Computed values

Crystal	Space group	System	Functional	Remark	Result	experiment
Na2MgZnAs2	P-4m2	-	MS2	-	heat of formation -0.56 eV atom⁻¹	-
Co2AsPO8	P-1	-	vdW-DF3-opt1	-	electron band mass 1.06 m_e	-
NaGeCl3	R3c	-	vdW-DF2	-	heat of formation -1.59 eV atom⁻¹	-
ScAlPAs	P3m1	-	PBEsol	-	direction-averaged hole mass mh (harmonic mean) 0.391 m_e; Voigt–Reuss–Hill shear modulus 13.76 GPa; aggregate Young's modulus Y (VRH) 38.65 GPa; elastic stiffness constant C11 93.43 GPa; elastic stiffness constant C12 51.28 GPa	-
CaScLi2Ga2	P-3m1	-	HSE06	-	elastic stiffness constant C33 76.82 GPa; elastic stiffness constant C44 20.90 GPa; isotropic Poisson ratio (VRH) 0.211; vL (polycrystal) 5.052 km s⁻¹; vt (polycrystal) 3.057 km s⁻¹; θD from elastic constants 365.1 K	-
MoSe2	Pa-3	-	HSE06	-	calculated band-gap energy 0.00 eV	MoSe2 (2H, P63/mmc): band gap = 1.1 eV (indirect)
tetragonal perovskite KNbO3	-	-2% [001] uniaxial strain	SevenNet-l3i5 (machine-learned potential)	-	lowest zone-center optical phonon frequency (negative if imaginary) -159.2 cm^-1	-
CoGaF6	R-3	-	PBEsol	-	V/N 11.9 Å^3/atom	-
SrY2Ag2Au	I4mm	-	MACE-MPA-0 (machine-learned potential)	-	Voigt–Reuss–Hill shear modulus 24.47 GPa; aggregate Young's modulus Y (VRH) 62.89 GPa; elastic stiffness constant C11 84.04 GPa; elastic stiffness constant C12 28.52 GPa; elastic stiffness constant C13 32.05 GPa; elastic stiffness constant C33 85.86 GPa	-
Pt4Mg3In5	P-43m	-	PBEsol	-	V/N 21.0 Å^3/atom	-
ZnPd2In	Fm-3m	-	HSE06	-	heat of formation -0.70 eV atom⁻¹	-
Sr2SnS4	Ama2	-	r2SCAN	-	V/N 27.3 Å^3/atom	volume = 26.61 Å³/atom (diffraction)
Sr2AuP	R3m	at the lattice parameters of Ba2AuP	LDA	-	calculated min. direct gap 0.777 eV	-
Ca2La4Pb2ON	I4/mmm	at the lattice parameters of Ca2La4Sn2ON	LDA	-	density of states N(E) averaged over approximately EF ± 0.2 eV 0.683 states/eV per atom	-
ScAlN2	R-3m	under 8 GPa pressure	LAK	-	calculated band-gap energy 1.33 eV	-
GeSi4C5	Cm	-	HSE06	-	V/N 11.2 Å^3/atom	-
HfTaTi2N4	Pmmm	-	PBEsol	-	B0 305 GPa	-
FrCoF6	R-3	at the lattice parameters of FrRhF6	PBEsol	without LO-TO splitting	highest phonon wavenumber at q = 0 (without LO–TO splitting) 654 cm^-1	-
In2Ga2AlAs5	Imm2	at the lattice parameters of In2Ga2AlP5	HSE06	-	calculated min. direct gap 1.558 eV	-
Be4Te3Se	Amm2	+3% (010) biaxial strain, out-of-plane dimension fixed	GFN1-xTB (tight binding)	without LO-TO splitting	highest phonon wavenumber at q = 0 (without LO–TO splitting) 654 cm^-1	-
LuCoH6	R-3m	-	r2SCAN	-	a 4.200 Å; unit-cell parameter c 10.95 Å; ρ 7.145 g/cm^3; nearest-neighbor distance averaged over all atoms 1.600 Å; shortest Lu–X distance (X in the first shell) 2.322 Å; distance from Lu to its farthest first-shell neighbor 2.322 Å	-
alpha-O	C2/m	under 3 GPa pressure	rev-vdW-DF2	-	largest local magnetic moment (spin contribution) 0.813 μB	-
Li3Cl2At	Imm2	-	PET-MAD-S 1.6 (machine-learned potential)	-	lowest zone-center optical phonon frequency (negative if imaginary) 63.39 cm^-1	-
CsRbLiInH6	P3m1	-	r²SCAN+SOC	-	V/N 17.1 Å^3/atom	-